Computed values

Task: estimate the DFT (PBEsol) result for Ge6 Hf4 Ni7 (Im-3m, cubic).
Answer: volume 14 Å³ per atom

Task: estimate the DFT (PBEsol) result for F6 Li2 Mn1 (P42/mnm, tetragonal).
Answer: volume 10 Å³ per atom
Experiment gives F6 Li2 Mn1 (P-3m1) a volume of 10.44 Å³/atom (diffraction).

Q: What does DFT (PBEsol) give for ordered Si0.5Ge0.5 (R-3m, rhombohedral)?
A: The volume is 21 Å³ per atom.

Task: estimate the PET-MAD-S 1.6 (machine-learned potential) result for Cu1 F4 Sb1 (Cmmm, orthorhombic) (at 8 GPa).
Answer: volume 13 Å³ per atom

Task: estimate the DFT (PBEsol) result for ordered W0.25Mo0.75 (Pmma, orthorhombic) (+3.6% [001] uniaxial strain).
Answer: volume 16 Å³ per atom

Q: What does GFN1-xTB (tight binding) give for Ge5 Si7 (Pmm2, orthorhombic)?
A: The volume is 23 Å³ per atom.

Task: estimate the PBE+D4 result for ordered Ga0.8Al0.2As0.8Sb0.2 (Imm2, orthorhombic) (-2.4% [001] uniaxial strain).
Answer: volume 24 Å³ per atom

Q: What does DFT (LDA) give for GaAl3N4 (P3m1) (+0.8% uniaxial strain along [0001])?
A: The volume is 11 Å³ per atom.

Q: What does GFN1-xTB (tight binding) give for Ge1 Si5 (P3m1, trigonal)?
A: The volume is 22 Å³ per atom.

Task: estimate the DFT (PBE) result for AsGa2AlN4 (P-4m2) (at 9 GPa).
Answer: volume 12 Å³ per atom

Q: What does DFT (PBEsol) give for C1 Cr4 N3 (Cmmm, orthorhombic)?
A: The volume is 8 Å³ per atom.

Task: estimate the PET-MAD-S 1.6 (machine-learned potential) result for Bi1 Cu1 O2 (Immm, orthorhombic) ((010)-plane biaxial strain: -0.75%).
Answer: volume 16 Å³ per atom